We ran DFT (PBE) on Bi2PbSnO6 (space group R-3) and found that its elastic Debye temperature θD is 253.3 K. When Cu2HgBr4 (space group I-42m) is calculated with DFT (r2SCAN), the elastic Debye temperature θD is 119.3 K. We ran DFT-LDA on ordered Hf0.5Ti0.5B (space group #11) and found that its elastic Debye temperature θD is 659.4 K. We ran DFT (PBE) on NaBSe2 (space group #38) and found that its elastic Debye temperature θD is 181.9 K. When α-ZrSi (space group Pnma) is calculated with DFT (r2SCAN), the elastic Debye temperature θD is 532.3 K. When Cs2Ag2TiSe4 (space group P42/mcm) is calculated with DFT (PBEsol), the elastic Debye temperature θD is 173.6 K. When TaHfGe2 (space group #123) is calculated with DFT (r2SCAN), the elastic Debye temperature θD is 312.9 K. We ran PET-OMat-S (machine-learned potential) on AlGaInP3 (space group #25) and found that its elastic Debye temperature θD is 387.4 K. When cobalt (space group #225) is calculated with revPBE, the elastic Debye temperature θD is 466.2 K. Experimentally, it has a Debye temperature of 410 K (cubic). When copper(II) oxide (space group #131) is calculated with RPBE, the elastic Debye temperature θD is 288.4 K. In the lab, CuO (C2/c) shows a Debye temperature of 390 K (calorimetric, low-temperature heat capacity). When W2TaMo (space group #123) is calculated with DFT (PBEsol), the elastic Debye temperature θD is 364.5 K. When CSi5 (space group #156) is calculated with DFT (r2SCAN), the elastic Debye temperature θD is 694.8 K.